Calculated properties

r2SCAN run on Cl1 I2 Rh1 (space group C2/m), two-dimensional (2D) nanosheet, number of layers: 1 finished: calculated Eg^dir = 1.658 eV
HISS+SOC run on (100)-oriented Br1 N1 Zn2 surface (space group Pna2_1), 12.4 Å thin film finished: calculated Eg^dir = 3.394 eV; vs observed: bulk Br1 N1 Zn2 (Pna21): band gap 3.28 eV
HSE06 run on (010)-oriented Cd1 Mg2 S3 surface (space group Fdd2), 18.1 Å thin film finished: calculated Eg^dir = 3.654 eV
HSE06 run on Cd2HgS2Te (space group Imm2), (010) surface, 12.9 Å film finished: calculated Eg^dir = 1.333 eV
r2SCAN run on (100)-oriented Ag1 Al1 Cd2 Se4 surface (space group I-42m), 6.0 Å thin film finished: calculated Eg^dir = 1.737 eV
HISS+SOC run on (110)-oriented Cs2 H6 Si1 surface (space group Fm-3m), 11.8 Å thin film finished: calculated Eg^dir = 3.719 eV
r2SCAN run on (11-20)-oriented Cl3 Li6 N1 surface (space group P-3m1), 3.6 Å thin film finished: calculated Eg^dir = 1.511 eV
HISS run on RhPCl2 (space group P3m1) finished: calculated Eg^dir = 4.058 eV
HSE06 run on RbTlS (space group C2/m), (110) surface, 8.4 Å film finished: calculated Eg^dir = 1.834 eV
HSE06 run on (010)-oriented As1 Ga1 In2 P2 surface (space group Cm), 8.2 Å thin film finished: calculated Eg^dir = 1.957 eV
HSEsol run on (001)-oriented In1 Po1 Rb1 surface (space group Cmcm), 11.0 Å thin film finished: calculated Eg^dir = 1.113 eV
HSE06 run on (100)-oriented Al2 As5 Ga3 surface (space group I-4m2), 8.0 Å thin film finished: calculated Eg^dir = 2.178 eV; vs observed: Al0.40Ga0.60As (alloy, F-43m): band gap 1.92 eV (film, 296 K, band-edge photoluminescence peak energy, composition by AES)
HSE06 run on (010)-oriented Cu2 S4 Tl2 Zr1 surface (space group C2/m), 3.7 Å thin film finished: calculated Eg^dir = 1.814 eV
PBEsol run on Cd3 S2 Se1 (space group Cc) finished: calculated Eg^dir = 0.848 eV
HISS+SOC run on (11-20)-oriented Al1 In4 N3 P2 surface (space group R3m), 3.7 Å thin film finished: calculated Eg^dir = 2.910 eV
HSE06 run on (11-20)-oriented Cd5 S1 Se3 Te1 surface (space group R3m), 6.5 Å thin film finished: calculated Eg^dir = 2.301 eV
HSE12s run on O5 Sc2 Ti1 (space group Cmcm) finished: calculated Eg^dir = 5.481 eV
evGW0@PBEsol run on strontium trisulfide (SrS3) (space group P-42_1m) finished: calculated Eg^dir = 2.889 eV
vdW-DF2 run on Pt1 Se6 Sn2 (space group P-31m), two-dimensional (2D) nanosheet, number of layers: 1 finished: calculated Eg^dir = 1.486 eV
r2SCAN+rVV10 run on (11-20)-oriented Cd1 Mg1 Te4 Zn2 surface (space group P3m1), 11.0 Å thin film finished: calculated Eg^dir = 2.369 eV
HSE03 run on (100)-oriented Mg1 S1 Se2 Zn2 surface (space group I-4m2), 4.0 Å thin film finished: calculated Eg^dir = 3.428 eV
HSE06 run on BaMgAsF (space group P4/nmm), (100) surface, 13.1 Å film finished: calculated Eg^dir = 2.063 eV
LDA run on Mo1 S1 Se3 W1 (space group Pmc2_1) finished: calculated Eg^dir = 1.389 eV
HSE06 run on Sn2Ge3C (space group P3m1), (11-20) surface, 7.9 Å film finished: calculated Eg^dir = 0.383 eV